compound; space group; system; method; remark; result; lab value
Be2RuPt; P4/mmm; -; PET-OMAD-S (machine-learned potential); -; "G_VRH 98.34 GPa; Young's modulus E in the Hill approximation 256.2 GPa; elastic constant C11 339.2 GPa; elastic constant C12 168.1 GPa; elastic constant C13 143.6 GPa; elastic constant C33 356.8 GPa"; -
KF; Fm-3m; -; LDA; -; V/N 17 Å3/atom; volume = 19.11 Å³/atom (diffraction)
ordered Cd0.25Zn0.75Te; Cm; biaxially strained by -2.25% in the (001) plane; HSE06@PBE; -; theoretical electronic band gap 1.9 eV; -
MgZr2O5; Cmcm; +1.5% biaxial strain in the (001) plane; PBEsol; -; V/N 14 Å3/atom; -
CuNbS3; R3c; -; MACE-MPA-0+D3(BJ) (machine-learned potential); without LO-TO splitting; highest phonon wavenumber at q = 0 (without LO–TO splitting) 392 cm⁻¹; -
WSSe; -; sheet; PET-OMat-S+D3(BJ) (machine-learned potential); -; mean 2D Young's modulus 89.68 N/m; -
CdZnV2O7; C2; biaxially strained by +2.25% in the (001) plane; PET-OMat-S (machine-learned potential); -; "E_strain 3.730 meV/atom; ⟨σ_∥⟩ (tension positive) 1.897 GPa"; -
gallium(III) nitride; Fmm2; 1.5 GPa; rVV10; without LO-TO splitting; highest phonon wavenumber at q = 0 (without LO–TO splitting) 705 cm⁻¹; GaN (F-43m) at ambient pressure: highest zone-centre phonon = 552 cm⁻¹
CsMgF3; Pm-3m; -; LDA; without LO-TO splitting; highest phonon wavenumber at q = 0 (without LO–TO splitting) 344 cm⁻¹; -
SnAsGe2; Pmm2; -; revPBE; -; theoretical electronic band gap 0.0 eV; -
HfNb4N5; I4/mmm; -0.75% uniaxial deformation along [001]; PBE; -; strain averaged over the two transverse directions 0.112 %; -
TiSSe; -; two-dimensional (2D) nanosheet; r²SCAN; -; vacuum work function 5.5 eV; -
ordered Sc0.125Ga0.5Al0.375N; Pm; -3% uniaxial deformation along [100]; r²SCAN; -; V/N 11 Å3/atom; -
TaVNb2O10; Cm; -; r²SCAN; -; "cell parameter a 7.659 Å; length of lattice vector b 7.490 Å; c lattice constant 6.703 Å; crystal density 5.161 g/cc; average nearest-neighbor distance 1.844 Å; conventional-cell β 104.8 deg"; -
Pb2Se2VO8Cl; P21; 4 GPa; r²SCAN; -; hole effective mass (harmonic mean over directions) 3.781 mₑ; -
Na2YAuF6; Fm-3m; -; PET-MAD-S 1.6 (machine-learned potential); -; lowest ω_opt(Γ) (< 0 if imaginary) -139.8 cm⁻¹; -
PbGe; F-43m; -; WC; -; "DOS within ~0.2 eV of E_F 0.202 states/eV per atom; mean Fermi speed 8.138 10⁵ m/s"; -
TiCrC2; P4/mmm; with the lattice vectors of TiNbC2; LDA; -; "DOS within ~0.2 eV of E_F 0.845 states/eV per atom; mean Fermi speed 2.251 10⁵ m/s; DOS spin polarization near E_F 51.64 %; maximum site-projected spin moment 1.401 μB"; -
Y3Sc2Ga3N8; Cm; -; PET-OMat-S (machine-learned potential); -; formation energy per atom -1.2 eV atom⁻¹; -
Ag2Li4BiSb; P4/nmm; -; PBEsol; -; DOS within ~0.4 eV of E_F 0.177 states/eV per atom; -
YNi4Al8; I4/mmm; -; PBE; -; maximum site-projected spin moment 0.000 μB; -
SrSnBr4; P4/nmm; -; optB88-vdW; -; hole effective mass (harmonic mean over directions) 0.991 mₑ; -
TiVO4; Imm2; -; WC; doubtful: it includes the strain energy of another functional's geometry; ΔE relative to I-4m2 1.37 meV/atom; -
CdZn2S3; P3m1; -; TPSS; -; V/N 22 Å3/atom; -
CuAl3; R-3m; biaxially strained by +1.5% in the (11-20) plane; PBEsol; -; V/N 15 Å3/atom; -
β′-CuZn; -; -; PBE; doubtful; mean Fermi speed 13.40 10⁵ m/s; -
YMoSe3; P3m1; -; r²SCAN; -; magnetic moment 0.4 μB per atom; -
MoSiC2; P3m1; +3% biaxial strain in the (10-10) plane, other dimensions held; WC; doubtful: the average over energy may be far from the value at the Fermi level itself, and can even change the other way; DOS within ~0.2 eV of E_F 0.329 states/eV per atom; -
BiRuO3; R3m; -; SevenNet-l3i5 (machine-learned potential); -; V/N 14 Å3/atom; -
CoNi3Si8; R-3m; -; SCAN; -; V/N 13 Å3/atom; -
SnGe; Pm; -; MACE-MPA-0 (machine-learned potential); -; V/N 29 Å3/atom; -
Ge2BiSbTe5; R3m; at 1.5 GPa; HSE06; doubtful: the step to a band edge, which was taken from another method's bands, may not hold here; theoretical smallest valence-to-conduction band gap at the same k-point 0.397 eV; -